First-principles data

With r2SCAN, we obtain for the V_Mg^0 defect (site 2 of 2) in cubic Mg7TiH16 (No. 225) (24-atom supercell) (remark: doubtful) a spin polarization ratio near the Fermi energy of 50.04 %.
Calculations on rhombohedral Na2AgTlF6 (No. 146) with PBEsol yield a theoretical largest eigenvalue gap in the neighborhood of the Fermi level of 1.765 eV and a theoretical HOMO-LUMO energy gap ΔE_HL of 0.751 eV.
Calculations on the Zn_Cu defect in orthorhombic SrYCuSe3 (No. 63) (1-in-6 replacement) with r²SCAN+rVV10 yield a substitutional energy of 0.72 eV.
Calculations on tetragonal In4Sn5 (No. 139) with r2SCAN (remark: doubtful) yield an electronic density of states near the Fermi level (within about 0.4 eV) of 0.447 states/eV per atom.
With PBEsol, we obtain for the B_Ni^0 defect (12-fold site) in cubic Fe3Ni20B6 (No. 225) (29-atom supercell) an electronic density of states near the Fermi level (within about 0.4 eV) of 0.743 states/eV per atom, a spin polarization ratio near the Fermi energy of -23.12 %, a net magnetic moment of the simulation cell (spin only) of 12.34 μB and a highest spin magnetic moment among all atomic sites of 3.111 μB.
Calculations on a tetragonal K4AgCl5(100) slab (No. 79) (19.1 Å thick) with r2SCAN yield a valence band maximum below the vacuum level of 5.37 eV.
With r²SCAN+rVV10, we obtain for a hexagonal Be2Hf(11-20) slab (No. 191) (7.5 Å thick) an electronic density of states near the Fermi level (within about 0.2 eV) of 0.899 states/eV per atom.
With TASK, we obtain for tetragonal Hf4Ni4Al2SbAs (No. 82) (remark: doubtful) an electron effective mass m* of 0.58 m₀.
With HSE06, we obtain for the As_i^0 defect in monoclinic In3GaAs4 (No. 6) (32-atom supercell) a theoretical largest eigenvalue gap in the neighborhood of the Fermi level of 0.507 eV, a theoretical HOMO-LUMO energy gap ΔE_HL of 0.507 eV, a net magnetic moment of the simulation cell (spin only) of 1 μB and a highest spin magnetic moment among all atomic sites of 0.279 μB. In experiments on undoped In3GaAs4 (alloy, F-43m), the band gap is 0.57 eV (13 K, photoluminescence).
Calculations on tetragonal ScMo2Al4 (No. 139) with PBEsol+DMFT yield a maximum long-time d-shell magnetic moment in the paramagnetic phase of 0.123 μB, a max. d-shell μ_inst of 1.741 μB and a quasiparticle mass enhancement of 1.093.
With PBEsol, we obtain for a monoclinic NiWO4(010) slab (No. 14) (9.3 Å thick) an electron affinity (EA) of 6.15 eV.
Calculations on Ti4AuN3 (P63/mmc) with MS-PBEl yield an electronic density of states near the Fermi level (within about 0.4 eV) of 0.440 states/eV per atom.
With HSE06, we obtain for Sc6S5 (C2/m) (remark: doubtful: it includes the strain energy of another functional's geometry) an E_f of -1.87 eV per atom.
Calculations on an orthorhombic TlCdBr3(001) slab (No. 62) (15.2 Å thick) with WC yield a valence band maximum below the vacuum level of 6.21 eV.
Calculations on a neutral B interstitial in Ru2CuAl3 (P4/nmm) (24-atom cell, from the pure elements) with r2SCAN yield a formation energy of 3.23 eV.
Calculations on the Pt_Pd defect in monoclinic YPdGe2 (No. 12) (1-in-8 replacement) with MACE-MPA-0 (machine-learned potential) yield a substitutional energy of -0.47 eV.